First-principles data

According to BEEF-vdW, a W dopant on a Hf site (14-fold site) in Hf4O (C2/c, no. 15) (1-in-24 replacement) has a DOS near EF (about ±0.4 eV) of 0.636 states/eV per atom.

According to HISS, Sc8C3Se3O (R-3m) has a DOS near EF (about ±0.4 eV) of 0.281 states/eV per atom.

According to LDA, a neutral Mo-site vacancy in MoV4Zr (F-43m, no. 216) (24-atom simulation cell) has a DOS near EF (about ±0.4 eV) of 1.381 states/eV per atom.

According to HISS, Zn substituting for Al in Sr3Pt4Al4 (I-42m) (1 in 12) has a DOS near EF (about ±0.4 eV) of 0.352 states/eV per atom.

According to HSE, a neutral Cu vacancy in TiCu2Ge (P4/mmm) (32-atom cell) has a DOS near EF (about ±0.4 eV) of 0.382 states/eV per atom.

According to HSE, C5Hf5NTi (P2/m, no. 10) has a DOS near EF (about ±0.4 eV) of 0.125 states/eV per atom.

According to r²SCAN, ordered V2Al0.75Ga0.25 (Immm, no. 71) has a DOS near EF (about ±0.4 eV) of 0.882 states/eV per atom and an E_mix (ref. V2Ga and V2Al, both I4/mmm) of 0.959 meV/atom.

At the HSE level, AlNi6Ti (P4/mmm, no. 123) shows a DOS near EF (about ±0.4 eV) of 0.500 states/eV per atom.

According to r²SCAN, Mn substituting for Ti in K2TiNbO6 (P4mm) (1 in 4) (remark: doubtful) has a DOS near EF (about ±0.4 eV) of 0.163 states/eV per atom, a degree of spin polarisation around EF of -27.32 %, a net magnetic moment of the simulation cell (spin only) of 2.398 μ_B and a maximum atom-resolved spin moment of 0.736 μ_B.

At the r²SCAN+rVV10 level, MoTa (P4/nmm, no. 129) shows a DOS near EF (about ±0.4 eV) of 0.684 states/eV per atom.

At the BEEF-vdW level, Cr2Ta (I4_1/amd, no. 141) shows a DOS near EF (about ±0.4 eV) of 1.071 states/eV per atom.

According to GGA-PBEsol, a neutral Fe vacancy in TaFe2Pb3O9 (P-3m1) (30-atom cell) has a DOS near EF (about ±0.4 eV) of 0.263 states/eV per atom, a degree of spin polarisation around EF of -27.16 %, a net magnetic moment of the simulation cell (spin only) of 8.003 μ_B and a maximum atom-resolved spin moment of 2.031 μ_B.

According to BEEF-vdW, an Ag dopant on a Mg site (12-fold site) in Mg2Rh (P-62m, no. 189) (1-in-18 replacement) has a DOS near EF (about ±0.4 eV) of 0.366 states/eV per atom.

According to r²SCAN+SOC, AsSi2Sr5 (I4/mcm, no. 140) has a DOS near EF (about ±0.4 eV) of 0.307 states/eV per atom.

According to r²SCAN, RuWO5 (Amm2) has a DOS near EF (about ±0.4 eV) of 0.236 states/eV per atom.

At the AM05 level, a Be dopant on a Si site in ditantalum silicide (I4/mcm, no. 140) (25% Be doping) shows a DOS near EF (about ±0.4 eV) of 0.508 states/eV per atom.

At the HSE level, Mo3P6Sb2W (Cm, no. 8) shows a DOS near EF (about ±0.4 eV) of 0.126 states/eV per atom.

According to LDA, ZrGa2Al3 (C2/c) has a DOS near EF (about ±0.4 eV) of 0.360 states/eV per atom.

According to r²SCAN, Ge substituting for P (next to 6 Nb) in Ta3Nb5As3P5 (P1) (1 in 10) has a DOS near EF (about ±0.4 eV) of 0.284 states/eV per atom.

At the r²SCAN level, a neutral Zn-site vacancy in YZn4Zr (F-43m, no. 216) (24-atom simulation cell) shows a DOS near EF (about ±0.4 eV) of 0.873 states/eV per atom.

According to r²SCAN, a Fe dopant on a Ru site in NiRhRuTa (Pmmm, no. 47) (1-in-8 replacement) has a DOS near EF (about ±0.4 eV) of 0.687 states/eV per atom, a degree of spin polarisation around EF of 2.08 %, a net magnetic moment of the simulation cell (spin only) of 5.261 μ_B and a maximum atom-resolved spin moment of 2.817 μ_B.

According to r²SCAN, a Ga dopant on an Al site (site 6 of 7) in Al11Ti4Zn (P4mm, no. 99) (2.27% Ga doping) has a DOS near EF (about ±0.4 eV) of 0.332 states/eV per atom.

According to r²SCAN, rhombohedral lanthanum orthoferrite has a DOS near EF (about ±0.4 eV) of 0.209 states/eV per atom, a degree of spin polarisation around EF of -29.83 % and a maximum atom-resolved spin moment of 4.098 μ_B. Measurements on LaFeO3 (Pnma) find an ordered moment of 3.77 μB (powder, for Fe, time-of-flight neutron diffraction).

At the GGA-PBEsol level, Al2PtRu (P4/mmm, no. 123) shows a DOS near EF (about ±0.4 eV) of 0.195 states/eV per atom.

At the TM level, CGaV2 (P6_3/mmc, no. 194) shows a DOS near EF (about ±0.4 eV) of 0.565 states/eV per atom.

According to r²SCAN, NbO6Sr2Ta (Fm-3m, no. 225) has a DOS near EF (about ±0.4 eV) of 0.256 states/eV per atom.

According to HSE, In3As2Sb (P-3m1) has a DOS near EF (about ±0.4 eV) of 0.410 states/eV per atom.

At the HSE12s level, a W dopant on a Mo site in Al12Mo (Im-3, no. 204) (1-in-4 replacement) (remark: doubtful) shows a DOS near EF (about ±0.4 eV) of 0.259 states/eV per atom.

According to GGA-PBEsol, a neutral Ag interstitial in AgCa2Zn5 (P2_1/m, no. 11) (32-atom simulation cell) has a DOS near EF (about ±0.4 eV) of 0.464 states/eV per atom.

According to r²SCAN+rVV10, S substituting for B (9-fold site) in Fe3B4 (Immm) (1 in 20) has a DOS near EF (about ±0.4 eV) of 0.465 states/eV per atom, a degree of spin polarisation around EF of -29.42 %, a net magnetic moment of the simulation cell (spin only) of 27.79 μ_B and a maximum atom-resolved spin moment of 2.501 μ_B.

At the LDA level, YFeGe (I4/mmm) shows a DOS near EF (about ±0.4 eV) of 0.758 states/eV per atom, a maximum atom-resolved spin moment of 0.003 μ_B and a degree of spin polarisation around EF of -18.55 %.

According to vdW-DF2, a neutral O interstitial defect in AlCaZn (C2/m, no. 12) (36-atom simulation cell) has a DOS near EF (about ±0.4 eV) of 0.486 states/eV per atom.